With evGW@r²SCAN, we obtain for cubic perovskite TiSrO$_{3}$ (+1.2% biaxial strain in the (111) plane) a theoretical smallest valence-to-conduction band gap at the same k-point of 4.483 eV. When unstrained TiSrO3 (perovskite, Pm-3m) is measured, the smallest direct gap is 3.75 eV (ellipsometry). With r²SCAN, we obtain for Mg6Te5Se (C2/m) a theoretical band gap of 1.04 eV. With r²SCAN+rVV10, we obtain for monoclinic Pt$_{2}$TiSe$_{6}$ (C2/m) a ρ of 7.612 g cm⁻³, a mean NN distance of 2.522 Å, a lattice parameter along the a axis of 13.42 Å, a unit-cell parameter b of 3.674 Å, a c-axis lattice parameter of 8.335 Å and a β angle of the conventional unit cell of 104.5 degrees. With PET-OMat-S+D3(BJ) (machine-learned potential), we obtain for cubic VKN$_{2}$ (Fd$\bar{3}$m) a bulk elastic modulus of 108 GPa.